Q: What does DFT-HSE06 give for a neutral C vacancy (2-fold site) in CaC4O4 (I41/amd) (36-atom cell)?
A: The maximum change in position of a host atom is 0.801 Å.

Q: What does DFT-r2SCAN give for the (110) surface of Ti3MoRu2 (P4/mmm) (8.7 Å film)?
A: The density of states N(E) averaged over approximately EF ± 0.2 eV is 0.855 states/eV per atom.

Task: estimate the r2SCAN+SOC result for the (110) surface of RuCuAl2 (Fm-3m) (10.5 Å film).
Answer: work function φ 4.78 eV

Q: What does rev-vdW-DF2 give for Pd8SnAs2 (P-1)?
A: The density of states N(E) averaged over approximately EF ± 0.4 eV is 0.415 states/eV per atom.

Q: What does DFT-PBEsol give for Ba₃IrO₇ (barium iridium oxide) (P4/mbm, no. 127)?
A: The bulk elastic modulus is 84 GPa.

Q: What does PBEsol+DMFT give for the Mn-Ni-Sn compound MnNiSn (F-43m, no. 216)?
A: The theoretical bandgap energy is 0.00 eV.

When bulk Ba2Ag2CoO2Se2 (I4/mmm) is measured, the band gap is 1.49 eV (optical).
Q: What does DFT-HSE06 give for the (100) facet of Ba₂Ag₂CoO₂Se₂ (I4/mmm, no. 139) (d_slab = 6.0 Å) (remark: doubtful)?
A: The theoretical bandgap energy is 0.30 eV.

Task: estimate the SevenNet-l3i5 (machine-learned potential) result for Ca₅Ir₃S₆O₆ (P-62m, no. 189).
Answer: formation enthalpy -1.23 eV per atom

Q: What does HISS give for the (10-10) facet of Mn-Sn compound MnSn (P6/mmm, no. 191) (d_slab = 7.7 Å) (remark: doubtful: it includes the strain energy of another functional's geometry)?
A: The E_surf is 0.45 J/m².

Q: What does HSE12s give for a (110) film of TiIrO4 (about 9 Å thick ({100} on the underlying tetragonal axes)) (remark: doubtful)?
A: The electron affinity is 7.24 eV.

Task: estimate the rev-vdW-DF2 result for HfTiSe4 (C2/m).
Answer: volume 23.2 A^3/atom

Task: estimate the DFT-PBEsol result for gallium incorporated on the tin sublattice in Ca₄SnP (calcium tin phosphide) (P4/mmm, no. 123) (1 in every 4 substituted).
Answer: density of states N(E) averaged over approximately EF ± 0.4 eV 0.397 states/eV per atom